Simulation summary

LDA predicts that Y₂GaIn₂As (Amm2, no. 38) (at 1 gigapascals) has a calculated band gap of 0.00 eV.
PET-OMat-S (machine-learned potential) predicts that Mg₂ZnO₃ (P3m1, no. 156) ((0001) plane strained biaxially by -0.8%) has a volume of 12.2 Å³/atom.
PBEsol predicts that a sheet of V3Se4S2 (on the lattice of Sn3Se4S2) has a magnetic moment of 0.34 μB/atom.
PBEsol gives titanium orthosilicate (TiSiO₄) (F-43m, no. 216) (remark: doubtful) a lowest optical phonon at the zone centre (negative if imaginary) of 16.98 cm⁻¹.
MACE-MPA-0 (machine-learned potential) gives MgCdZn₄O₆ (Cm, no. 8) a bulk modulus of 115 GPa.
PBEsol predicts that ZrW₂N₃ (Immm, no. 71) has a density of states within about 0.2 eV of the Fermi level of 0.444 states/eV per atom.
PBE predicts that PbSiC₂ (P3m1, no. 156) has a volume of 14.4 Å³/atom.
PBEsol predicts that MnFeGe (P6₃/mmc, no. 194) has a lattice constant a of 4.043 Å, a lattice constant c of 4.952 Å, a density of 8.691 g/cm³, a mean distance to the nearest neighbour of 2.381 Å, a shortest distance from Fe to its first shell of neighbours of 2.334 Å and a longest distance from Fe to its first shell of neighbours of 2.642 Å. As measured, it has a = 4.104, c = 5.223 Å (MnGeNi type, hexagonal).
HSE06@PBE predicts that indium monotelluride (InTe) (P6₃/mmc, no. 194) has a calculated smallest direct gap of 0.850 eV. Measurements on InTe (P63/mmc) find a band gap of 2.1 eV (film, 1 layer, scanning tunnelling spectroscopy).
HSE06@PBE gives TlRbPb₂I₆ (P4/mmm, no. 123) a calculated smallest direct gap of 1.836 eV.
PBE predicts that manganese selenide (MnSe) (R-3m, no. 166) (lattice parameters set to MnS values) has a magnetic moment of 0.00 μB/atom.
LDA predicts that Mn₆InZnN₂ (P4/mmm, no. 123) (remark: doubtful) has a magnetic moment of 0.60 μB/atom.